Calculated properties

| Compound | Space group | System | Theory | Remark | Result | observed |
|---|---|---|---|---|---|---|
| rock salt MnS | - | - | HSE06 | - | theoretical band gap 2.82 eV | - |
| BeZn8As6 | Cmm2 | temperature: 300 | PET-MAD, anharmonic (SCPH), static frequency at 300 K, on a structure that the potential relaxed and DFT didn't | - | static frequency of the lowest optical mode at Γ at 300 K by SCPH in a learned potential 45 cm⁻¹ | - |
| CuRuSe4 | P21/c | spin-orbit: if heavy | anisotropic Eliashberg theory in r²SCAN | - | superconducting temperature by anisotropic Eliashberg theory in r2SCAN, with any correction for spin-orbit coupling 0.0 K | - |
| NbV3O | P4/mmm | - | PBEsol | - | shear modulus 98 GPa; Young's modulus 257 GPa | - |
| Mg2ZnSb6 | I4122 | - | r²SCAN+rVV10 | - | magnetic moment 0.00 μB per atom | - |
| β-BiI | - | - | HSE06 | - | theoretical least direct gap 1.19 eV | band gap = 0.09 eV (ARPES) |
| Ba5Sn3 | I4/mcm | - | r2SCAN | - | density 4.90 g/cm³; energy above competing phases 16 meV/atom; cohesive energy 3.27 eV/atom; states at Fermi level 0.21 per eV per atom | - |
| (310) SrRu2Rh2B4 surface | P-4 | - | r2SCAN | - | surface energy 1.87 J/m² | - |
| Sr2Al2TiGeO6(BO3)2 | R-3 | - | r2SCAN | - | magnetic moment 0.00 μB per atom | - |
| BN | P-6m2 | - | r2SCAN | - | shear modulus 93 GPa; Young's modulus 225 GPa | BN (cubic, F-43m): shear modulus = 409 GPa; BN (hexagonal, P63/mmc): Young's modulus = 33.9 GPa (ceramic, 297 K, hot-pressed, 97% BN, perpendicular to molding pressure) |
| Tl6UO12 | R-3 | - | r2SCAN | - | theoretical band gap 0.61 eV | - |
| SrTeO3 | C2/c | - | r²SCANh | - | volume 18.9 Å³ per atom | volume = 18.33 Å³/atom (diffraction) |
| MgHg2 | I4/mmm | spin-orbit: if heavy | Eliashberg theory (on r²SCAN's linear response, with PBEsol's spin-orbit correction) | - | coherence length without defects in r2SCAN, with any correction for spin-orbit coupling 839 nm; product of λ and the phonons' mean square energy in r2SCAN, with any correction for spin-orbit coupling 52 meV² | - |
| PrAc2RhO7 | Cmcm | - | HSE06 | 4f levels left out | theoretical band gap 1.12 eV | - |
| Zn3(PO4)2 | C2 | - | HSE06 | - | theoretical band gap 5.03 eV | - |
| CaGaTiN3 | Cc | - | r2SCAN | - | volume 13.5 Å³ per atom | - |
| Mg4MnO5 | I4/m | - | r²SCAN+U | without scattering by spins | lattice thermal conductivity along a at 300 K by the Boltzmann equation in r2SCAN+U 19.48 W/(m K); lattice thermal conductivity along b at 300 K by the Boltzmann equation in r2SCAN+U 19.48 W/(m K); lattice thermal conductivity along c at 300 K by the Boltzmann equation in r2SCAN+U 18.78 W/(m K); lattice thermal conductivity in its best direction at 300 K by the Boltzmann equation in r2SCAN+U 19.48 W/(m K); mean lattice thermal conductivity with one isotope of each element at 300 K by the Boltzmann equation in r2SCAN+U 19.75 W/(m K) | - |
| (100) La3Ga5O12 surface | Pm | - | r2SCAN | - | surface energy 1.05 J/m² | - |
| (10-14) VCr2MnAl surface | R3m | - | r2SCAN | may be polar | surface energy 2.23 J/m² | - |
| Ni2Be3Si | P-3m1 | - | PBEsol | - | density 5.18 g/cm³; energy above competing phases 42 meV/atom; states at Fermi level 0.25 per eV per atom | - |
| ordered CaSe0.5S0.5 | R-3m | - | r2SCAN | - | density 3.23 g/cm³; energy above competing phases 8 meV/atom; cohesive energy 4.80 eV/atom | - |
| SrMg3Hg2 | P6/mmm | - | r2SCAN | - | ratio of the second-greatest to the greatest of the three principal plasma energies 0.80; share of sunlight that a flat surface absorbs 26 %; transmittance of daylight through a film 10 nm thick 33 %; plasmonic quality −ε1/ε2 at 350 nm 0.90; reflectance at 350 nm 60 %; contrast of the reflectance between polarisations at 350 nm 5 points | - |
| Mg4Ni6Ge2AsO16 | C2/m | - | r²SCAN+DMFT at 600 K with no U on the anions, paramagnetic | - | energy of the lowest plasmon by DMFT, for the best-conducting or the mean polarisation 1.00 eV | - |
| Pb2Sb2O7 | I41md | - | r2SCAN | - | magnetic moment 0.00 μB per atom | - |
| BaCdSiS4 | Ama2 | - | r²SCAN+rVV10 | - | hydrostatic piezoelectric coefficient 2.0 pC/N; least principal strain coefficient in a field along the polar axis -4.6 pC/N; largest piezoelectric shear coefficient 14.9 pC/N; largest coupling of a shear thickness vibration 5.2 % | - |
| V8O15F | Pmm2 | - | r²SCAN+U | - | density 4.62 g/cm³; energy above competing phases 10 meV/atom; states at Fermi level 0.11 per eV per atom | - |
| (20-21) SiC surface | P63/mmc | - | r2SCAN | may be polar | surface energy 2.54 J/m² | SiC (phase not stated): mean surface energy = 2.8 J/m² (ceramic) |
| Be2In2Al2SeS7 | P1 | - | r²SCAN+rVV10 | - | volume 20.9 Å³ per atom | - |
| YIr2O6 | P-31m | - | r2SCAN | - | theoretical band gap 0.37 eV | - |
| La2Pd5Au12 | R-3m | - | r2SCAN | - | density 14.59 g/cm³; energy above competing phases 30 meV/atom; cohesive energy 4.08 eV/atom; states at Fermi level 0.34 per eV per atom | - |
| V2O5 | P6/mmm | - | GW (G0W0@r²SCAN) | - | theoretical band gap 0.97 eV | V2O5 (Pmmn): optical gap = 2.31 eV (powder, diffuse reflectance) |
| AuAlTe2 | I-42d | - | r²SCAN+rVV10 | - | formation energy -0.30 eV per atom | - |